Simulation summary

GdLa2O4Cl (P4/mmm); hybrid DFT (HSE06); hole effective mass (harmonic mean over directions): 1.440 m_e; highest spin moment of any atom: 6.915 μ_B
C20H17ClN2O4 (P1, no. 1), external pressure of 4.5 GPa; rVV10; V/N: 8.2 Å3/atom [lab value: C20H17ClN2O4 (P1) at ambient pressure: volume 10.29 Å³/atom (296 K, diffraction)]
InCuBa2O3S (P4/nmm, no. 129), sheared by +1.5% between the [110] and [001] axes; DFT (r2SCAN) (remark: doubtful: the cells may differ in a second way, such as a distortion that only some of them made, so their differences needn't come from the stated change); theoretical direct gap Eg,dir: 0.889 eV
Si5Ge6C (P3m1, no. 156), [0001] axis strained uniaxially by -1.5%; PET-OMat-S (machine-learned potential); elastic strain energy: 2.356 meV atom⁻¹; uniaxial normal stress (compression negative): -2.454 GPa
Sr3Bi2 (P-3m1); DFT (r2SCAN); V/N: 40.9 Å3/atom
LuAgS2 (I41md), at 3 GPa; DFT (PBEsol); V/N: 19.5 Å3/atom
Nb4Ti2ZrHfGe4 (Amm2, no. 38), [100] axis strained uniaxially by +1%; DFT (r2SCAN); a: 5.443 Å; unit cell dimension b: 5.396 Å; c: 14.58 Å; theoretical density: 7.971 g/cm³; mean nearest-neighbour distance: 2.703 Å; shortest Ge–neighbor distance in the first coordination shell: 2.687 Å
chalcopyrite InAgTe2; TM; V/N: 33.2 Å3/atom [lab value: volume 33.02 Å³/atom (diffraction)]